Computed values

With r2SCAN meta-GGA, we obtain for ordered Hf0.25Ti0.25Zr0.5O2 (space group P-1, #2) (-1.5% biaxial strain in the (001) plane) a total energy per atom referenced to zero strain of 6.612 meV atom⁻¹ and a ⟨σ_∥⟩ (tension positive) of -5.645 GPa. With GGA-PBEsol, we obtain for BiP6 (space group C2/m, #12) (+0.5% uniaxial strain along [001]) a maximum first-shell bond length around phosphorus of 2.890 Å and an average transverse strain of -0.079 %. Calculations on ordered CdS0.5Se0.5 (space group P-4m2, #115) with GGA-PBEsol yield a cell volume per atom of 26.1 Å³ per atom. Calculations on double perovskite La2LiO6Ru (-0.75% biaxial strain in the (010) plane) with GGA-PBE yield an a of 5.522 Å, a length of lattice vector b of 5.838 Å, a lattice constant c of 9.553 Å, a ρ_calc of 6.356 g/cm³, a mean nearest-neighbour distance of 2.069 Å and a shortest Ru–X distance (X in the first shell) of 1.965 Å. As measured, La2LiO6Ru (P21/c) has a = 5.553, b = 5.601 Å (295 K, powder X-ray diffraction, on the paper's own axes). Calculations on HfZrO4 (space group Pc) with GGA-PBEsol yield a harmonic mean of the directional hole effective masses of 1.805 m₀. Calculations on In3GaAsBi3 (space group Pmm2) (on the lattice of In3GaAsSb3) with AM05 yield a calculated E_g of 0.00 eV. With WC, we obtain for FeNiPt (space group P3m1, #156) (-1.5% biaxial strain in the (0001) plane) a calculated E_g of 0.00 eV. Calculations on ZrTaGe2 (space group Pmm2) (-0.8% uniaxial strain along [010]) with PET-OMAD-S (machine-learned potential) yield a total energy per atom referenced to zero strain of -0.329 meV atom⁻¹ and an axial stress under uniaxial loading (tensile positive) of -0.032 GPa. With GGA-PBEsol, we obtain for B1 PbSe a cell volume per atom of 28.4 Å³ per atom. In experiments on PbSe (Fm-3m), the volume is 28.67 Å³/atom (298 K, diffraction). With optB86b-vdW, we obtain for ordered GaTe0.5Se0.5 (space group R3m, #160) a calculated E_g of 0.38 eV. Experimentally, GaTe0.5Se0.5 (alloy, monoclinic, C2/m) has a band gap of 1.8 eV (nanostructure, photoluminescence). Calculations on ordered Hg0.25Zn0.75Te (space group Amm2, #38) (-2% uniaxial strain along [010]) with PET-MAD-S 1.6 (machine-learned potential) yield a cell volume per atom of 29.9 Å³ per atom. Calculations on AgAl12NiRh2 (space group I4/mmm, #139) (at 4 GPa) with GGA-PBEsol yield a cell volume per atom of 14.5 Å³ per atom. With SevenNet-0 (machine-learned potential), we obtain for Co3GePdSi (space group Pm, #6) a lowest optical-branch frequency at the BZ center (negative for an imaginary mode) of 73.50 cm-1. With GGA-PBE, we obtain for HfN (space group Fm-3m) (on the lattice of TiN) a DOS within ~0.2 eV of E_F of 0.248 states/eV per atom and a Fermi-surface average of v_F of 12.58 10⁵ m/s. Calculations on a two-dimensional crystal of ordered In0.75Ga0.25Se0.75S0.25 (+1.2% biaxial strain in its plane) with SevenNet-0 (machine-learned potential) yield a total energy per atom referenced to zero strain of 1.976 meV atom⁻¹ and a mean in-plane 2D stress (positive = tensile) of 0.758 N/m. Calculations on LaMnPS (space group P4/nmm, #129) (at 12 GPa) with DFT-LDA yield a DOS within ~0.2 eV of E_F of 0.636 states/eV per atom, a spin polarisation of the electronic states near the Fermi level of -3.84 % and a highest spin moment of any atom of 1.357 μ_B. With GGA-PBE, we obtain for AuSn2Zn2 (space group Ccc2, #37) a cell volume per atom of 22.0 Å³ per atom. With GW (G0W0@PBE), we obtain for Al4Te2SeS (space group P3m1) a calculated direct gap E_g,dir of 2.320 eV. With TPSS, we obtain for MoNbS2Se2 (space group P-6m2, #187) (at 6 GPa) an electronic DOS g(E_F) of 0.549 states/eV per atom. With DFT-LDA, we obtain for GeSSe (space group P3m1) a formation energy of -0.24 eV/atom. With optB86b-vdW, we obtain for HfO8Ti2V (space group Cmm2, #35) (-1% biaxial strain in the (100) plane) a magnetic moment per atom of 0.08 μ_B/atom. With GGA-PBEsol, we obtain for Fe3Ni2Rh (space group P3m1, #156) a cell volume per atom of 11.6 Å³ per atom. Calculations on anatase-type O2Zr (space group I41/amd, #141) with GW (G0W0@PBEsol) yield a calculated E_g of 5.74 eV. Measurements on O2Zr (phase not stated) find a band gap of 5.8 eV (gate oxide). Calculations on AgCl2Cu (space group R-3m, #166) with HSE06+D3(BJ) (remark: doubtful: the step to a band edge, which was taken from another method's bands, may not hold here) yield a calculated direct gap E_g,dir of 1.935 eV.